Computed values

Task: estimate the DFT-LDA result for neutral aluminum on the copper site (next to 8 Al and 3 Cu) in Al9 Cu4 Ni2 in P-3m1, #164 (supercell of 45 atoms).
Answer: density of states within about 0.4 eV of the Fermi level 0.278 states/eV per atom

Task: estimate the DFT (PBEsol) result for neutral interstitial nitrogen in Cr1 Mo1 N4 Nb2 in C2/m, #12 (supercell of 32 atoms) (remark: doubtful: the cell isn't fully relaxed).
Answer: density of states within about 0.4 eV of the Fermi level 0.343 states/eV per atom, net spin moment of the cell 0.044 μB and largest spin moment on one atom 1.750 μB

Task: estimate the r2SCAN+D3(BJ)-ATM result for a silver substitutional on indium (6-fold site) in In1 Sr2 in P31m, #157 (1 of 9 replaced).
Answer: density of states within about 0.4 eV of the Fermi level 0.867 states/eV per atom

Task: estimate the DFT-LDA result for AgSbH4F2 in I4/mmm.
Answer: density of states within about 0.4 eV of the Fermi level 0.088 states/eV per atom

Q: What does r2SCAN+SOC give for a neutral germanium vacancy (4-fold site) in Ge3 In1 La2 Pd4 in P-4m2, #115 (supercell of 30 atoms)?
A: The density of states within about 0.4 eV of the Fermi level is 0.625 states/eV per atom.

Task: estimate the rVV10 result for HfTaSe2Te2 in C2/m.
Answer: density of states within about 0.4 eV of the Fermi level 0.494 states/eV per atom

Task: estimate the DFT (PBEsol) result for Li7 Mn5 O12 in P2/m, #10.
Answer: density of states within about 0.4 eV of the Fermi level 0.279 states/eV per atom, spin polarisation near the Fermi level -95.69 % and largest spin moment on one atom 2.177 μB

Task: estimate the r2SCAN meta-GGA result for a bismuth substitutional on germanium in Ge1 Hf2 Sb1 in P6_3/mmc, #194 (1 of 8 replaced).
Answer: density of states within about 0.4 eV of the Fermi level 0.432 states/eV per atom

Q: What does DFT (PBEsol) give for ZrCuGaGe in P4/nmm?
A: The density of states within about 0.4 eV of the Fermi level is 0.472 states/eV per atom.

Task: estimate the r2SCAN meta-GGA result for Fe1 Ni8 Pt2 in C2/m, #12.
Answer: density of states within about 0.4 eV of the Fermi level 0.899 states/eV per atom, spin polarisation near the Fermi level -64.91 % and largest spin moment on one atom 3.202 μB

Q: What does r2SCAN meta-GGA give for a neutral cobalt vacancy (site 6 of 7) in Co13 Ni3 in Amm2, #38 (supercell of 32 atoms)?
A: The density of states within about 0.4 eV of the Fermi level is 0.818 states/eV per atom, the spin polarisation near the Fermi level is -68.23 %, the net spin moment of the cell is 49.42 μB and the largest spin moment on one atom is 1.988 μB.

Q: What does DFT-LDA give for L12 Pt3In in Pm-3m?
A: The density of states within about 0.4 eV of the Fermi level is 0.721 states/eV per atom.

Task: estimate the HSE12s result for neutral palladium on the tin site in La1 Pd1 Sn1 in P31m, #157 (supercell of 27 atoms).
Answer: density of states within about 0.4 eV of the Fermi level 0.405 states/eV per atom

Q: What does HSE06 hybrid DFT give for C2 Ga2 Mo1 Ta3 in P3m1, #156?
A: The density of states within about 0.4 eV of the Fermi level is 0.316 states/eV per atom.

Q: What does PBEsol+SOC give for Au in Im-3m, #229?
A: The density of states within about 0.4 eV of the Fermi level is 0.298 states/eV per atom.

Task: estimate the rMS-RPBEl result for β-MnO2 in P4_2/mnm, #136.
Answer: density of states within about 0.4 eV of the Fermi level 0.060 states/eV per atom and largest spin moment on one atom 2.634 μB
As measured, it has an ordered moment of 2.34 μB (for Mn).

Q: What does SG4 give for a neutral Pd vacancy in Sr2Pd3Ge in R-3m (24-atom cell)?
A: The density of states within about 0.4 eV of the Fermi level is 0.429 states/eV per atom.

Task: estimate the DFT (PBEsol) result for Al2 P3 Sc1 in P-6m2, #187.
Answer: density of states within about 0.4 eV of the Fermi level 0.249 states/eV per atom

Q: What does DFT (PBEsol) give for a neutral Nb vacancy (site 3 of 3) in Nb5WC2N4 in Imm2 (24-atom cell)?
A: The density of states within about 0.4 eV of the Fermi level is 0.381 states/eV per atom.

Q: What does r2SCAN+SOC give for a silver substitutional on vanadium (12-fold site) in Se4 V5 in I4/m, #87 (1 of 15 replaced)?
A: The density of states within about 0.4 eV of the Fermi level is 0.759 states/eV per atom.

Task: estimate the GAM result for NaHfZr2O6 in Cm.
Answer: density of states within about 0.4 eV of the Fermi level 0.335 states/eV per atom

Task: estimate the r2SCAN meta-GGA result for Sc1 Se1 in P6_3/mmc, #194.
Answer: density of states within about 0.4 eV of the Fermi level 0.495 states/eV per atom

Task: estimate the HSE06 hybrid DFT result for V2N in P42/mnm.
Answer: density of states within about 0.4 eV of the Fermi level 0.583 states/eV per atom

Task: estimate the DFT (PBEsol) result for a neutral zirconium vacancy in Pd4 Zn5 Zr1 in P4/mmm, #123 (supercell of 40 atoms).
Answer: density of states within about 0.4 eV of the Fermi level 0.458 states/eV per atom

Q: What does r2SCAN meta-GGA give for a molybdenum substitutional on tantalum in Co2 Ta1 in Fd-3m, #227 (1 of 8 replaced)?
A: The density of states within about 0.4 eV of the Fermi level is 0.993 states/eV per atom, the spin polarisation near the Fermi level is -3.36 %, the net spin moment of the cell is 25.91 μB and the largest spin moment on one atom is 1.570 μB.

Task: estimate the HISS result for a silver substitutional on indium (site 2 of 3) in In2 Pt3 in P6_3/mmc, #194 (1 of 16 replaced).
Answer: density of states within about 0.4 eV of the Fermi level 0.235 states/eV per atom

Task: estimate the r2SCAN meta-GGA result for Mo1 N1 in P31c, #159.
Answer: density of states within about 0.4 eV of the Fermi level 0.364 states/eV per atom

Task: estimate the BLYP result for a neutral chromium vacancy in Al6 Cr1 Ti1 in P4/mmm, #123 (supercell of 32 atoms).
Answer: density of states within about 0.4 eV of the Fermi level 0.434 states/eV per atom, spin polarisation near the Fermi level 0.55 %, net spin moment of the cell 3.633 μB and largest spin moment on one atom 1.982 μB

Task: estimate the r2SCAN+SOC result for a neutral platinum vacancy (site 3 of 4) in ordered Zr0.25Ti0.75PtSi in Pm, #6 (supercell of 24 atoms).
Answer: density of states within about 0.4 eV of the Fermi level 0.443 states/eV per atom

Task: estimate the HISS result for a neutral palladium vacancy (4-fold site) in Pd5 S2 in P-1, #2 (supercell of 28 atoms).
Answer: density of states within about 0.4 eV of the Fermi level 0.353 states/eV per atom

Q: What does WC give for a tin substitutional on aluminum (site 4 of 5) in Al5 As3 In1 P3 in P3m1, #156 (20% Sn doping)?
A: The density of states within about 0.4 eV of the Fermi level is 0.304 states/eV per atom.

Q: What does HSE06 hybrid DFT give for Ta2Ti3NbW8Cr2 in Pm?
A: The density of states within about 0.4 eV of the Fermi level is 0.748 states/eV per atom.